First-principles data

We ran PBEsol on Fe$_{2}$PtPd (I4/mmm) and found that its lattice constant a is 3.789 Å, its lattice constant c is 7.398 Å, its density is 12.92 g/cm³ and its mean distance to the nearest neighbour is 2.648 Å.
We ran LDA on L11 NiCu (-2.4% strain applied along the [1$\bar{1}$00] axis) and found that its lattice constant a is 2.405 Å, its lattice constant c is 12.10 Å, its density is 9.871 g/cm³, its mean distance to the nearest neighbour is 2.405 Å, its shortest distance from Cu to its first shell of neighbours is 2.405 Å and its longest distance from Cu to its first shell of neighbours is 2.472 Å.
When ordered Sn$_{0.75}$Ge$_{0.25}$O (Cm) is calculated with rev-vdW-DF2, the lattice constant a is 5.025 Å, the lattice constant b is 4.622 Å, the lattice constant c is 11.84 Å, the density is 5.955 g/cm³, the mean distance to the nearest neighbour is 2.082 Å and the β of the conventional cell is 91.31 °.
When ZrO2 (monoclinic (baddeleyite), P21/c) is measured, a = 5.145, b = 5.208 Å (on the paper's own axes). When unstrained ZrO2 (α, P21/c) is measured, the density is 5.68 g/cm³. We ran LDA on monoclinic zirconium(IV) oxide ((010)-plane biaxial strain: -2.25%) and found that its lattice constant a is 4.948 Å, its lattice constant b is 5.243 Å, its lattice constant c is 5.108 Å, its density is 6.263 g/cm³, its longest distance from Zr to its first shell of neighbours is 2.198 Å and its strain normal to the (010) plane is 1.626 %.